First-principles data

Within linear response in PBEsol, cubic PbNb6Sb [Pm-3, cubic] is found to have an electron-phonon coupling constant of 0.98.

Within r2SCAN+rVV10, bixbyite indium oxide is found to have a ΔHf of -1.91 eV/atom. Experimentally, In2O3 (Ia-3) has a formation enthalpy of -930.9 kJ/mol (298 K).

Within GGA-PBEsol, monoclinic AlMgSiN3 [P21, monoclinic] is found to have a lowest eigenvalue of the piezoelectric strain tensor d_3jk (field along polar axis 3) of -3.7 pC/N, a maximum thickness-shear mode (TSM) coupling k² of 11.0 %, a maximum e31,f of 1.43 C/m² and a (e31,f²/ε)_max of 19.3 GPa.

Within at 0 K, r2SCAN+rVV10, triclinic Au3AgO6 [P1, triclinic] is found to have a max. clamped EO coefficient rij of 4.67 pm/V, a largest product of refractive index cubed and clamped Pockels coefficient of 128.7 pm/V and a constant-strain n³r normalised by the permittivity along the field for the most favourable direction of 12.58 pm/V.

Rb2NaH2(BH4) [P3m1] was studied in HSE06, where its calculated energy band gap equals 4.13 eV.

Within a calculation of effective masses (r2SCAN on HSE06's structure, without spin-orbit coupling), cubic SnHfSrBaO6 [F-43m, cubic] is found to have a minimum eigenvalue of the hole effective-mass tensor of 1.98 m_0, a highest hole effective mass in any crystal direction of 1.98 m_0, an energy separation to the next band at the valence band maximum of 0.00 eV, a minimum interband spacing to the next-higher band over near-edge electron states of 0.60 eV and a minimum splitting between the top two valence bands near the VBM of 0.00 eV.

tetragonal lanthanum dichloride [I4/mmm, tetragonal] was studied in phonons alone in r2SCAN, at 300 K, where its electronic mean free path ℓ at T = 300 K calculated with r²SCAN equals 9.3 nm.

Within r²SCAN, orthorhombic Mg2BaSe3 [Cmc21, orthorhombic] is found to have a volume of 31.5 Å³/atom.

cubic BiRhSc [F-43m, cubic] was studied in r2SCAN+rVV10, where its ΔHf equals -0.79 eV/atom.

LiCm2HO3 [Immm] was studied in r²SCAN, where its volume equals 11.3 Å³/atom.

monoclinic MoW2Rb6O12 [C2/m, monoclinic] (gap: HSE06, wavelength: 500, thickness: 500) was studied in r2SCAN with independent particles and HSE06's gap, where its spread of the absorption onset energy E_onset between polarisations equals 0.01 eV, its α at λ = 500 nm equals 0.00 per μm, its high-frequency dielectric constant ε∞ in the independent-particle approximation equals 2.91 and its Abbe number Vd equals 42.0.

Os4BaSb12 skutterudite was studied in a learned potential, quasi-harmonic to first order, on a structure that the potential relaxed and DFT didn't, where its linear thermal expansion coefficient αc at 300 K calculated with a machine learning interatomic potential equals 7.5 ×10⁻⁶ K⁻¹.

tetragonal SnHfBa2O6 [P4/mmm, tetragonal] was studied in HSE06, where its calculated smallest direct gap equals 5.25 eV, its calculated band gap including spin-orbit coupling equals 5.16 eV, its mass per unit volume equals 7.78 g/cm3 and its energy relative to the most stable decomposition products equals 5 meV atom⁻¹.

Within PBEsol, Reuss's bound at 300 K, orthorhombic yttrium monosilicide [Pnma, orthorhombic] is found to have a bulk modulus in the Reuss approximation at 300 K calculated with the PBEsol functional of 74.2 GPa.

Within r2SCAN, from the optical spectrum, trigonal InTl3Ca2 [P-3m1, trigonal] is found to have a free-carrier plasma energy of 6.25 eV.

tetragonal thallium fluoride [I41/amd, tetragonal] was studied in rev-vdW-DF2, where its net magnetic moment μ equals 0.00 μ_B/atom.

rhombohedral BiNaTe2 [R-3m, rhombohedral] (element: Na) was studied in r2SCAN, harmonic, where its 1D u_rms(Na) at 298 K (r2SCAN) equals 0.171 Å.

orthorhombic YTeBr [Pmmn, orthorhombic] was studied in r2SCAN+D4, where its ΔHf equals -1.88 eV/atom.

Within r2SCAN+rVV10, averaged at 300 K, trigonal TiSb2O6 [P3, trigonal] is found to have a mean hole effective mass mh* of 0.76 m_0.

CsLuMgS3 [Cmcm] was studied in HSE06+D3, where its net magnetic moment μ equals 0.00 μ_B/atom.

Within r2SCAN, of the electrons alone, at long wavelengths, triclinic TaKSiS5 [P1, triclinic] is found to have a Δn of 0.640 and an index of refraction of 2.444.

Within r2SCAN+rVV10, Cs3SbSe4 [R3c] is found to have a strongest Raman mode frequency of 204 1/cm, a dS/dΩ of the strongest Raman line with ω > 50 cm⁻¹ of 1232.9 10⁻⁹ per cm and steradian, a combined scattering efficiency of all Raman peaks above 50 cm⁻¹ (longitudinal optical phonons omitted) of 2670.6 10⁻⁹ per cm and steradian, an area of the dominant Raman line normalised to that of the whole spectrum of 46 % and a frequency of the highest optical mode at q = 0 neglecting LO–TO splitting of 256 1/cm.

Within r²SCAN, rhombohedral MoLiN2 [R3m, rhombohedral] is found to have a volume of 9.7 Å³/atom.

Within r²SCAN, hexagonal BeTiC [P63/mmc, hexagonal] is found to have a r2SCAN resistivity of a square wire of width 8 nm at 300 K of 32.6 μΩ-cm.

GaTi2C MAX phase [P63/mmc, hexagonal] was studied in r²SCAN, where its lowest principal value of ρe-ph at 300 K from the r2SCAN functional equals 10.79 μΩ-cm, its ratio of the largest to the smallest principal resistivity calculated with r2SCAN equals 4.92, its r2SCAN electron-phonon resistivity at 77 K in the Ziman approximation equals 1.55 μΩ-cm, its temperature coefficient of the phonon-limited resistivity at 300 K in r2SCAN equals 0.42 % per K, its Drude scattering time τ at 300 K equals 22.3 fs and its intraband plasma energy at the r2SCAN level equals 3.87 eV.

Within r2SCAN+rVV10, tetragonal In7N [P-4m2, tetragonal] is found to have a ΔHf of 0.02 eV/atom.

Within r²SCAN, orthorhombic boron monohydride [Fmmm, orthorhombic] is found to have a net magnetic moment μ of 0.00 μ_B/atom.

Within r2SCAN+rVV10, Ta3Co [Pm-3n] is found to have a ΔHf of -0.04 eV/atom.

Within r²SCAN, CaCu5-type Cu5La is found to have a ΔHf of -0.14 eV/atom. In experiments on Cu5La (P6/mmm), the formation enthalpy is -75.7 kJ/mol (298 K).

Within r²SCAN, monoclinic lithium cuprate [C2/m, monoclinic] is found to have a site magnetic moment (max.) of 0.63 μ_B, a μ0M of 0.00 T and an energy change from FM to the most stable non-FM ordering of -7 meV per magnetic atom. Experimentally, Li2CuO2 (Immm) has an ordered moment of 0.92 μB (for Cu, very low temperature) and a saturation moment per atom of 0.198 μB (single crystal, in a saturating field, 1.45 K, pulsed-field magnetization to 60 T).

Within r²SCAN, LiCaGaF6 [P-31c] is found to have a calculated energy band gap of 7.68 eV.

trigonal Be2RbF5 [P321, trigonal] was studied in r2SCAN+rVV10, where its calculated smallest direct gap equals 8.00 eV.